DFT results

r2SCAN0 gives SrSn2As2 (R-3m) a calculated widest gap near the Fermi level of 0.861 eV and a calculated gap between filled and empty levels of 0.861 eV.
HSE predicts that the (11-20) surface of BaScIrO6 (P312) (5.3 Å film) has a calculated smallest direct gap of 2.164 eV and a largest spin moment on one atom of 0.000 μB.
GGA-PBEsol gives the V_Ag⁰ defect in Co2AgAl4 (R-3m) (relative to the pure elements, supercell of 28 atoms) a formation energy of 0.79 eV.
r2SCAN+rVV10 gives the Ga_Si defect in Cu2MnSiSe4 (Pmn21) (1 out of 4) a calculated widest gap near the Fermi level of 0.866 eV and a calculated gap between filled and empty levels of 0.000 eV.
r2SCAN+D3(BJ)-ATM predicts that K substituting for Sr (8-fold site) in Sr3SiO5 (I4/mcm) (1 in 12) (remark: doubtful: it includes the strain energy of another functional's geometry) has a substitution energy of 4.28 eV.
PET-OMat-S (machine-learned potential) predicts that Hf3Nb3B4 (Amm2) has a transverse speed of sound in a polycrystal of 3.289 km/s and an elastic Debye temperature of 454.9 K.
GGA-PBEsol predicts that the V_La⁰ defect in La2NiZnO6 (C2/m) (relative to the pure elements, supercell of 40 atoms) has a formation energy of 12.26 eV.
r2SCAN+D3(BJ) predicts that LiBa2GaS4 (P21/m) has a calculated widest gap near the Fermi level of 2.569 eV and a calculated gap between filled and empty levels of 2.569 eV. Experimentally, LiBa2GaS4 (P21/m) has a band gap of 3.54 eV (diffuse reflectance).
HSE predicts that Ta2VO6 (C2/m) has a magnetic moment of 0.33 μB per atom.
EAM (force field) gives Ta7W (P-4m2) a volume of 18.1 Å³ per atom.
HSE predicts that Ag substituting for Pd (5-fold site) in Ba2PtPd3Ga4 (C222) (1 in 9) has a substitution energy of 1.24 eV.
HISS+SOC gives a sheet of Ca2PbI6 (P-31m) (3 layers thick) a calculated band gap of 3.47 eV.
PET-OMat-S (machine-learned potential) gives the Li_Cu defect (site 3 of 3) in Sr2Cu4AlGe3 (C222) (1 out of 12) a substitution energy of 0.26 eV.
r²SCAN predicts that the I_Te defect in Cu3NbS2Te2 (Cmm2) (1 out of 8) has a net spin moment of the cell of 1 μB and a largest spin moment on one atom of 0.429 μB.
DFT-LDA gives PtPd8Sn2 (001) (Immm) (film 11.8 angstroms in thickness) a work function of 5.05 eV.
GGA-PBEsol predicts that the Cu_Ta defect in B-Ta2O5 (1 out of 12) has a substitution energy of 12.37 eV.